First-principles data

With the study of a defect (r2SCAN, against HSE06's band edges), we obtain for interstitial oxygen (O(i)) in α-SnWO4 a defect's formation energy in mid-gap, under the growth that favours it of 2.34 eV and an interstitial's formation energy in mid-gap, from its element of -0.46 eV.
Calculations on tetragonal BaRu2B2 (I4/mmm) with hybrid DFT (HSE06) yield a calculated band gap of 0.00 eV.
Calculations on monoclinic Gd2MoO6 with r2SCANh yield a volume of 13.2 Å³ per atom.
With DFT (r2SCAN), we obtain for orthorhombic HfZr3N (Pmn2_1) a density of 8.06 g/cm³, an energy above competing phases of 17 meV/atom, a cohesive energy of 6.47 eV/atom and a states at Fermi level of 0.61 per eV per atom.
With DFT (r2SCAN), we obtain for the (101) surface plane of orthorhombic CaMg3Cu (Pnma) a surface energy of 0.68 J/m².
Calculations on interstitial C in CoAl4 (Cmmm) with DFT (r2SCAN) yield a binding energy of one added C atom of -1.63 eV, a volume that one added C atom takes up of 9.9 Å³ and a change of the cell's net moment with one C atom added of 0.00 μB.
Calculations on tetragonal MoZn3 (I4/mmm) with DFT (r2SCAN) yield a shear modulus of 39 GPa and a Young's modulus of 107 GPa.
Calculations on rhombohedral LuBi3O6 (R-3) with DD-RSH-CAM with spin-orbit coupling yield a calculated excess of the least direct gap over the band gap by DD-RSH-CAM of 0.04 eV.
Experiment gives MgZn3Te4 (alloy, F-43m) a band gap of 2.4 eV (UV-vis-NIR transmittance). With hybrid DFT (HSE06), we obtain for cubic MgZn3Te4 (P-43m) a calculated least direct gap of 2.37 eV and a calculated band gap with spin-orbit coupling of 2.06 eV.
Calculations on phosphorus on the sulfur site (PS) in rhombohedral CdInPS (R3m) with r2SCAN+rVV10, against HSE06's band edges yield a defect's donor level, below the conduction-band bottom of 1.47 eV, a defect's acceptor level, above the valence-band top of 0.11 eV and a defect's deepest level, from the nearer band edge of 0.11 eV.
With DFT (r2SCAN), we obtain for the (211) surface plane of tetragonal ThB4 (P4/mbm) a surface energy of 2.01 J/m².
Calculations on the (121) surface plane of orthorhombic antiperovskite Ca3AsN with DFT (r2SCAN) yield a surface energy of 0.94 J/m².